Computed values

| Formula | Symmetry | System | Method | Remark | Result | experiment |
|---|---|---|---|---|---|---|
| MoP | P-6m2 | under 10 GPa pressure | DFT-PBEsol | without LO-TO splitting | maximum zone-center phonon frequency (no LO-TO splitting) 442 cm⁻¹ | MoP (P-6m2) at ambient pressure: highest zone-centre phonon = 409 cm⁻¹ (single crystal, Raman at room temperature) |
| CdMnZnS3 | Imm2 | biaxial ε_∥ = -0.75%, (001) plane | PBE+U | - | maximum site-projected spin moment 4.466 μB | - |
| AlInGa2O6 | R3 | - | DFT-PBEsol | doubtful | hole effective mass (harmonic mean over directions) 1.574 m_0 | - |
| CsNaF2 | R-3m | - | r2SCAN+D3(BJ) | - | calculated lowest direct band-gap energy E_dir 6.330 eV | - |